Calculated properties

Compound; Symmetry; Method; Remark; Result; measured
cubic AuCuMgLa; #216; r2SCAN; -; density of states at the Fermi level 0.89 per eV per atom; -
tetragonal Al2Os2LaB; #123; r2SCAN; metallic, and in good metals electrons carry most of the heat; "Wiedemann–Franz estimate of the electron thermal conductivity in PBEsol at 300 K 23 W/m·K; bulk-to-shear modulus ratio 1.44; P-wave velocity VP 5.60 km/s; transverse wave speed cT 3.36 km/s; mean sound speed 3.72 km/s; ΘD 432 K; κ_min 1.0 W/m·K"; -
rhombohedral PdRh2RuLa6; #146; r2SCAN; -; ρλ figure of merit along the worst transport axis 38.8 ×10⁻¹⁶ Ω m²; -
rhombohedral Mg2TeSe; #160; r2SCAN+rVV10 shifted to the HSE06 gap; -; "computed absorption edge offset above Eg 0.53 eV; optical absorption edge at 10 μm⁻¹ (direct transitions only) 4.44 eV; linear absorption coefficient (direct transitions, 589 nm) 0.00 per μm; theoretical maximum power conversion efficiency of a 0.5 μm thick solar cell from direct absorption 5.4 %"; -
K2Pb2Se2S; C2/m; r2SCAN+rVV10; -; CBM effective mass 0.43 mₑ; -
monoclinic NpNa2Cs2Te4; #12; r2SCAN+rVV10; -; absolute local spin moment on Np including SOC 3.16 Bohr magnetons; -
monoclinic FeNiLaCaO6; #7; r2SCAN+U; -; "bulk-to-shear modulus ratio 2.09; P-wave velocity VP 6.82 km/s; transverse wave speed cT 3.68 km/s; mean sound speed 4.11 km/s; ΘD 549 K; κ_min 1.6 W/m·K"; -
Y3Mg3IrCu2; P-62m; r2SCAN; -; ΔHf -0.34 eV per atom; -
orthorhombic Ca3GeS4; #25; r2SCAN shifted to the HSE06 gap; -; "long-wavelength index of refraction 2.60; ε∞ 6.78; refractive index at 589 nm 2.82; long-wavelength birefringence 0.259; optical birefringence at 589 nm 0.507; optical absorption edge at 1 μm⁻¹ (direct transitions only) 1.64 eV"; -
tetragonal Al2RhNiCo2Mn2; #115; r2SCAN; -; magnetic moment per atom 1.14 Bohr magnetons per atom; -
triclinic C26H32N4O8Zn; #2; r2SCAN+rVV10; -; bulk modulus 19 GPa; -
CdMnS2; P3m1; r2SCAN; -; V/N 23.5 Å^3/atom; -
tetragonal AlZn2SrGe; #107; r2SCAN; -; "electric field gradient Vzz at Ge 0.61 ×10²¹ V/m²; ηQ(Ge) 0.00; Ge quadrupolar coupling constant CQ (absolute value) 2.88 MHz; highest ν_NQR(Ge) 0.480 MHz"; -
triclinic V4CoNiO12; #1; HSE06; -; computed band gap 3.20 eV; -
cubic NbZrSrBaO6; #216; r2SCAN; -; "Drude plasma energy ħΩ_p 3.46 eV; rms band velocity at the Fermi level 5.29 ×10⁵ m/s; product of resistivity and mean free path 21.8 ×10⁻¹⁶ Ω m²"; -
orthorhombic BaSeS; #66; r2SCAN+rVV10; -; "average partial charge on barium by Bader partitioning 1.47 e; average partial charge on selenium by Bader partitioning -0.55 e; average partial charge on sulfur by Bader partitioning -0.92 e"; -
PdAu2Te6; P-31m; r2SCAN+rVV10; -; "spectral width of the indefinite-permittivity range 0.00 eV; average interband contribution to Im(ε) in the 800–2500 nm range 61"; -
tetragonal CrMo14V; #123; r2SCAN; -; "average partial charge on vanadium by Bader partitioning 0.76 e; average partial charge on molybdenum by Bader partitioning -0.07 e; average partial charge on chromium by Bader partitioning 0.23 e"; -
SrAgGa2; R-3m; r2SCAN; -; "bare Drude plasma energy 4.73 eV; lowest unscreened intraband plasma energy over electric-field directions 2.54 eV; lowest plasmon excitation energy 11.73 eV; −Re(ε)/Im(ε) at a wavelength of 633 nm 0.48; solar absorptance at zero transmittance 42 %; visible transmittance T_vis at a film thickness of 10 nm 45 %"; -
Mg8Au3Sn2; Cmmm; r2SCAN; -; "volume-normalized absorption cross section of a small nanosphere in water (400–700 nm) 15 μm²/μm³; volume-normalized absorption cross section of a small nanosphere in water (700–1350 nm) 5.4 μm²/μm³"; -
CaSe2; I4/mcm; r2SCAN; -; "hole effective mass in the ab plane 0.31 mₑ; hole effective mass along the c axis 1.8 mₑ"; -
tetragonal Al2LiPN4; #121; HSE06; -; "computed minimum vertical gap between the valence and conduction bands 5.12 eV; computed band gap with SOC 4.38 eV"; -
rhombohedral Ti2AsN; #160; r2SCAN; -; "Ti-3d N(EF) per eV per Ti atom 0.27; As-4s N(EF) per eV per As atom 0.005; As-4p N(EF) per eV per As atom 0.034; N-2p N(EF) per eV per N atom 0.029"; -
monoclinic MnLaF7; #14; r2SCAN+U; -; V/N 14.7 Å^3/atom; -
skutterudite NiSb3; -; r2SCAN; -; "G 38.6 GPa; Young's modulus 99.7 GPa; Poisson ratio 0.29; calculated density 7.26 g/cm3; bulk modulus of elasticity 79.6 GPa; universal anisotropy factor AU 0.35"; -
monoclinic Zn2CuSr2; #12; r2SCAN; -; "lightness (L*) 86; CIELAB red-green coordinate a* -1; CIELAB b* (+ yellow, − blue) 6; colour coordinate C* (CIELAB) 6"; -
cubic SrSi2; -; r2SCAN; -; V/N 23.4 Å^3/atom; volume 23.04 Å³/atom (diffraction)
orthorhombic Zn5Rh6Y; #71; r2SCAN; -; "yttrium 4d occupation number per atom 2.4; DOS-weighted average of E − EF over occupied Y 4d states -2.80 eV; rhodium 4d occupation number per atom 8.6; DOS-weighted average of E − EF over occupied Rh 4d states -1.98 eV; zinc 3d occupation number per atom 10; DOS-weighted average of E − EF over occupied Zn 3d states -6.77 eV"; -
tetragonal Sn3Sr5F; #140; r2SCAN; -; "Drude plasma energy ħΩ_p 1.16 eV; rms band velocity at the Fermi level 2.03 ×10⁵ m/s; product of resistivity and mean free path 82.4 ×10⁻¹⁶ Ω m²; ωp,min 0.95 eV; maximum plasma frequency 1.49 eV; ρλ product along the best axis 50.9 ×10⁻¹⁶ Ω m²"; -
orthorhombic PbRbBr3; #62; r2SCAN+rVV10; -; "mean Rb Bader volume 28.5 Å3; mean Pb Bader volume 25.4 Å3; mean Br Bader volume 39.8 Å3"; -
monoclinic VMnK2Br6; #14; r2SCAN+U+rVV10; -; CBM effective mass 1.10 mₑ; -
cubic Pa4Li3RbO12; #204; r2SCAN+SOC; -; "magnitude of the valence-band spin splitting 0.00 meV; coefficient α of the SOC-induced valence-band spin splitting 0.00 eV Å; spin splitting of the conduction band 0.00 meV; spin-splitting coefficient αCB 0.00 eV Å"; -